1. Li₂GeO₃ (space group Cmc2₁, orthorhombic): rigid-ion Morse (force field) V/N 11.0 Å³/atom [lab value: volume = 10.66 Å³/atom (diffraction)]
2. ScAlMgO₄ (space group R3m, rhombohedral): DFT-r2SCAN V/N 10.8 Å³/atom
3. Mo₃Re (space group P4/mmm, tetragonal): DFT-PBEsol elastic tensor component C33 493.1 GPa, elastic tensor component C44 129.1 GPa, polycrystalline Poisson's ratio ν (Hill average) 0.312
4. MnPtS₄ (space group P2/m, monoclinic): DFT-HSE06 net magnetic moment μ 0.50 μB per atom
5. Zr3Se4Te2 (space group P3m1), neutral F interstitial, 36-atom cell: DFT (LDA) density of states N(E) averaged over approximately E_F ± 0.4 eV 0.228 states/eV per atom
6. As₂Se₃ (space group R3̄m, rhombohedral), atomically thin sheet, 1 layer: PBE+D3 computed energy band gap 0.68 eV [lab value: bulk As2Se3 (amorphous): optical gap = 1.75 eV (approximate)]
7. GaAlNAs(112̄0) surface (space group R3m, rhombohedral), 7.1 Å film: revPBE electron affinity (EA) 3.84 eV
8. GaScO₃ (space group Cm, monoclinic), neutral v_O (next to 1 Ga and 2 Sc), 30-atom cell, from the pure elements: DFT-r2SCAN defect formation energy 5.71 eV
9. 2H beta-GaSe, atomically thin sheet, 3 layers: PBEsol+D3(BJ) cleavage energy 0.48 J m⁻²
10. Ga4AlP2As3 (space group R3m), (11-20) surface, 5.9 Å film: DFT-PBEsol electron affinity (EA) 5.00 eV
11. Ba₂AlAs (space group Amm2, orthorhombic): DFT-PBE lowest zone-center optical phonon frequency (negative if imaginary) 65.25 1/cm
12. Zn₂PBr (space group P3m1, trigonal), atomically thin sheet, 1 layer: PBEsol+D3(BJ) (remark: doubtful) electron affinity (EA) 3.87 eV
13. GaAl₅Sb₃As₃ (space group Pm, monoclinic): DFT-PBEsol volumetric mass density 4.239 g/cm3, mean nearest-neighbour distance 2.529 angstrom, cell length a 7.250 angstrom, lattice constant b 4.189 angstrom, c 10.25 angstrom, lattice parameter β (conventional cell) 90.02 degrees
14. GeCSi₂O₈ (space group C2, monoclinic): DFT-r2SCAN m_e* 0.59 mₑ
15. Ti2C (space group I41/amd): RPBE density of states N(E) averaged over approximately E_F ± 0.4 eV 0.520 states/eV per atom
16. ScSb, (001) film, about 12 Å thick: LDA (VWN) density of states N(E) averaged over approximately E_F ± 0.2 eV 0.188 states/eV per atom
17. Fe12Pt2SiGe (space group I4/mmm): DFT-PBE volumetric mass density 9.804 g/cm3, mean nearest-neighbour distance 2.522 angstrom, cell length a 5.326 angstrom, c 13.87 angstrom, mean nearest-neighbour (NN) distance of germanium for a coordination number of 12 2.570 angstrom, mean nearest-neighbour (NN) distance of silicon for a coordination number of 12 2.544 angstrom
18. Ni₃In₂Sb₂(001) surface (space group C2/m, monoclinic), 5.1 Å film: WC (remark: doubtful: it includes the strain energy of another functional's geometry) γ_surf 1.11 J m⁻²
19. C54 TiSi2 (space group Fddd), (100) surface, 6.0 Å film: PET-OMAD-S (machine-learned potential) γ_surf 2.29 J m⁻²
20. 2H-MoTe₂ (space group P6₃/mmc, hexagonal), neutral Teᵢ, 24-atom cell: DFT (LDA) (remark: doubtful) total spin moment m_s of the cell 0.002 μ_B, maximum site-projected spin moment 0.000 μ_B
21. SnPtS₄ (space group P3m1, trigonal), Bi_Pt, 1 in 4: rev-vdW-DF2 ΔE_sub 1.11 eV
22. GeSi2N4 (space group Pm), Ga substituting for Ge (site 1 of 2), 1 in 4: SevenNet-0 (machine-learned potential) ΔE_sub 0.60 eV
23. In(101) surface (space group I4/mmm, tetragonal), 16.6 Å film: DFT-PBEsol electron work function 3.91 eV [lab value: In (I4/mmm): work function = 4.12 eV]
24. ordered Hg₀.₈Zn₀.₂Te(100) surface (space group I4̄m2, tetragonal), 9.3 Å film: DFT-PBE computed energy band gap 0.67 eV
25. Pd₅Pt₃Se₈ (space group P1, triclinic): PET-OMat-S (machine-learned potential) ΔH_f -0.32 eV/atom
26. BaSrBi3Sb3 (space group P-4m2): DFT-r2SCAN computed energy band gap 0.00 eV
27. ordered CuIn₀.₅Al₀.₅O₂ (space group P3̄m1, trigonal): DFT-PBEsol V/N 11.7 Å³/atom
28. ZrVSe₄ (space group Pc, monoclinic): DFT-PBEsol density of states N(E) averaged over approximately E_F ± 0.4 eV 0.372 states/eV per atom, spin polarisation near the Fermi level 71.46 %, maximum site-projected spin moment 1.131 μ_B
29. TiO₂, (110)-oriented film, about 10 Å thick, with S for the outermost O: DFT-PBE mean nearest-neighbour distance 1.983 angstrom, geometric thickness (center to center of the outermost atoms) 10.42 angstrom, first-neighbor distance from a substitutional site to the film's host atoms 2.378 angstrom
30. CrAlB3 (space group Cm), (010) surface, 7.3 Å film: DFT-PBEsol (remark: doubtful) mean nearest-neighbour distance 1.896 angstrom, slab thickness between the outermost nuclei 6.302 angstrom, separation of the closest pair of atoms 1.652 angstrom
31. ordered MoSe₀.₅Te₁.₅ (space group P6̄m2, hexagonal), Cl_Se, 1 in 6: DFT (LDA) (remark: doubtful) total spin moment m_s of the cell 0.306 μ_B, maximum site-projected spin moment 0.072 μ_B
32. HfTi₂VO₈ (space group P1̄, triclinic): PW91 maximum site-projected spin moment 0.889 μ_B